formula  symmetry  system  functional  remark  ω_max(Γ) [cm⁻¹]  experiment
ferroelectric lithium niobate  -  initial space group Cc  GGA-PBEsol  without LO-TO splitting  877  LiNbO3 (R-3): highest zone-centre phonon = 738 cm⁻¹ (powder, Raman scattering)
zirconium monosilicide (ZrSi)  Fm-3m, No. 225  in the unit cell of ZrAs  SevenNet-l3i5 (machine-learned potential)  without LO-TO splitting  340  -
sulfur (S)  P3₁21, No. 152  P = 1.5 GPa  PBE+D3(BJ)  without LO-TO splitting  443  S (orthorhombic S8, Fddd) at ambient pressure: highest zone-centre phonon = 470 cm⁻¹ (powder, Raman)
NbW₃Se₈  P-6m2, No. 187  under biaxial strain of +1% in the (0001) plane  r2SCAN+rVV10  without LO-TO splitting  317  -
Cd5S3Se2  R3m  +1% biaxial strain in the (0001) plane  GGA-PBEsol  without LO-TO splitting  286  -
SiGe  P3m1, No. 156  [0001] axis strained uniaxially by -2%  PET-OMAD-S (machine-learned potential)  without LO-TO splitting  477  Si0.5Ge0.5 (diamond-type random alloy, Fd-3m): highest zone-centre phonon = 490 cm⁻¹ (film, 300 K, Raman scattering)
TiSeN₂S  I-4m2, No. 119  -  PET-MAD-S 1.6 (machine-learned potential)  without LO-TO splitting  611  -
LiInC₁₂  P6/mmm, No. 191  -  GGA-PBE  without LO-TO splitting  1398  -
vacancy-ordered double perovskite Cs2PdBr6  Fm-3m  -  r²SCAN  without LO-TO splitting  245  highest zone-centre phonon = 255 cm⁻¹ (powder, far-infrared ATR peak)
WMoSe₄  -  two-dimensional crystal, in-plane uniaxial ε = -0.75%, ⊥ shortest lattice translation  GFN1-xTB (tight binding)  without LO-TO splitting  310  -
hexagonal lanthanum oxide  P-3m1, No. 164  P = 3 GPa  GGA-PBEsol  without LO-TO splitting  448  La2O3 (P-3m1) at ambient pressure: highest zone-centre phonon = 408 cm⁻¹ (single crystal, Raman spectroscopy)
InCu₃O₂  R-3m, No. 166  -  GGA-PBEsol  without LO-TO splitting  610  -
titanium (Ti)  P6/mmm, No. 191  P = 4 GPa  MEAM (force field)  without LO-TO splitting  266  -
α-LiAlO2  R-3m  -  DFT-LDA  without LO-TO splitting  727  -
Li₂InSn  Fm-3m, No. 225  P = 2 GPa  GGA-PBEsol  without LO-TO splitting  312  -
3C-SiC  F-43m  -  GGA-PBEsol  without LO-TO splitting  786  highest zone-centre phonon = 797.5 cm⁻¹ (3C (zinc blende), 292 K, FTIR reflectance)
YScN₂  P-4m2, No. 115  -  MACE-MPA-0+D3(BJ) (machine-learned potential)  without LO-TO splitting  574  -
In₂GaAlS₆  R3, No. 146  -  MACE-MPA-0 (machine-learned potential)  without LO-TO splitting  331  -
anatase titanium dioxide  I4₁/amd, No. 141  [110] axis strained uniaxially by -0.5%  GGA-PBE  without LO-TO splitting  607  unstrained TiO2 (anatase, I41/amd): highest zone-centre phonon = 639 cm⁻¹ (powder, Raman)
Al4NP2As  R3m  -  GFN1-xTB (tight binding)  without LO-TO splitting  518  -
Mg₄GeBr₄  P-43m, No. 215  -  PET-OMat-S (machine-learned potential)  without LO-TO splitting  253  -
IrCo₃Si₄  R3, No. 146  [0001] axis strained uniaxially by -1%  GGA-PBE  without LO-TO splitting  430  -
zircon-type scandium phosphate  I4₁/amd, No. 141  (001) plane strained biaxially by +2%, remaining dimensions unchanged  GGA-PBE  without LO-TO splitting  1005  -
CoNiAl₂  P4/mmm, No. 123  -  EAM (force field)  without LO-TO splitting  363  -
zinc-blende SnGe  -  -  optB86b-vdW  without LO-TO splitting  223  -
NaLiAg₂Se₂  P4mm, No. 99  -  PET-OMat-S (machine-learned potential)  without LO-TO splitting  197  -
TaS2  -  sheet, +0.8% biaxial strain in its plane  DFT-LDA  without LO-TO splitting  375  -
In₂GaAlO₆  P-6m2, No. 187  -  GGA-PBEsol  without LO-TO splitting  730  -
Sc₃InAl₂N₆  Cm, No. 8  -  PET-OMAD-S (machine-learned potential)  without LO-TO splitting  709  -
delta-niobium nitride  -  -  r²SCAN  without LO-TO splitting  384  -
GeSi₂O₆  C2, No. 5  uniaxial ε_[001] = +2%, ε⊥ = 0  GGA-PBE  without LO-TO splitting  1089  -
wurtzite-derived magnesium germanium nitride  -  under biaxial strain of -0.75% in the (001) plane  GGA-PBE  without LO-TO splitting  752  -